Lattice constant a, by material and method

CeRu4Sb12 (Im-3). Calculations give 9.189 Å with DFT (LDA), 9.248 Å with DFT-PBEsol and 9.374 Å with DFT-PBE. Measurements give 9.266 Å (X-ray diffraction).

TaSiAs (P4/nmm). Calculations give 3.48 Å with DFT-PBEsol, 3.515 Å with DFT-PBE and 3.501 Å with DFT-r2SCAN. Measurements give 3.499 Å (tetragonal).

RbLiCrO4 (P63). Calculations give 5.418 Å with DFT-HSE06 and 5.363 Å with DFT-r2SCAN. Measurements give 5.471 Å (diffraction).

Heusler Co2MnSi. Calculations give 5.594 Å with PBE0, 5.628 Å with DFT-PBE and 5.601 Å with DFT-HSE06. Measurements give 5.654 Å (L2_1 Heusler), 5.67 Å (L21) and 5.64 Å (L2_1 Heusler, powder X-ray diffraction).

Ni2In-type MnFeGe (P63/mmc). Calculations give 4.182 Å with DFT-r2SCAN. In the lab it is 4.104 Å (MnGeNi type, hexagonal).

Mn3N2 (I4/mmm). Calculations give 2.813 Å with DFT-PBEsol. Measurements give 2.977 Å (powder, XRD Rietveld refinement).

bixbyite-type Fe2O3. Calculations give 9.448 Å with DFT-r2SCAN. Experiment gives 9.404 Å (β, cubic) and 9.4 Å (β).

B2 OsAl. Calculations give 2.995 Å with DFT-PBEsol and 2.997 Å with DFT-r2SCAN. Measurements give 2.999 Å (B2).

α-TiBr3. Calculations give 6.324 Å with rev-vdW-DF2, 6.465 Å with r²SCAN+D3(BJ) and 6.295 Å with PBE+D3(BJ). In the lab it is 6.47 Å (BiI3 type), 6.459 Å (BiI3 type) and 6.478 Å (α, X-ray diffraction).

Na6PbO5 (I4mm). Calculations give 7.824 Å with DFT-PBE. In the lab it is 7.707 Å (diffraction).

TlIO3 (R3m). Calculations give 6.365 Å with DFT-HSE06 and 6.31 Å with DFT-r2SCAN. In the lab it is 6.344 Å (298 K, X-ray powder diffraction) and 6.346 Å (trigonal).

Ba5Ge3 (P4/ncc). Calculations give 8.434 Å with DFT-PBEsol. Experiment gives 8.519 Å (298 K, diffraction).